DFT results

monoclinic In₂GaAl₂Sb₅ in Cm, #8, ε_biax = -4.5% in the (001) plane
functional: HSE06@PBE
computed E_gap: 0.7 eV

orthorhombic Mo₃ReTe₈ in Pmm2, #25
functional: rSCAN
computed E_gap: 0.0 eV

olivine lithium nickel phosphate
functional: HSEsol
remark: not the ground state
computed E_gap: 5.0 eV
experimental value: optical gap 5.1 eV (powder, main absorption edge in diffuse reflectance)

orthorhombic ordered Si₀.₅Ge₀.₅ in Imm2, #44, ε_biax = -1% in the (001) plane
functional: LDA
computed E_gap: 0.0 eV
experimental value: Si0.5Ge0.5 (alloy, amorphous): optical gap 1.45 eV (film, hydrogenated a-Si,Ge:H, about 50 at.% Ge, glow discharge, Tauc plot)

cubic Pt₃Hg in Pm3̄m, #221
functional: r²SCAN
computed E_gap: 0.0 eV

trigonal tellurium, under 8 GPa
functional: LDA
computed E_gap: 0.0 eV
experimental value: Te (P3121) at ambient pressure: band gap 0.33 eV

hexagonal TaSTe in P6̄m2, #187
functional: rVV10
computed E_gap: 0.0 eV

KAg2PS4 in I-42m
functional: LDA
computed E_gap: 1.1 eV
experimental value: optical gap 2.92 eV (at an unstated temperature, from a Tauc plot)

zinc-blende GaAs in F-43m, -0.75% biaxial strain in the (001) plane
functional: HSE06
computed E_gap: 1.1 eV
experimental value: unstrained GaAs (sphalerite, F-43m): band gap 1.42 eV (298 K)

trigonal ordered Na₀.₅Li₀.₅S in P3m1, #156, ε_biax = +1.5% in the (0001) plane
functional: HSE06@PBE
computed E_gap: 2.3 eV

monoclinic Au₃Pd₅Sn₈ in Pm, #6
functional: PBE
computed E_gap: 0.0 eV

hexagonal LaFe₃Si₂ in P6/mmm, #191, without spin polarization
functional: r²SCAN
computed E_gap: 0.0 eV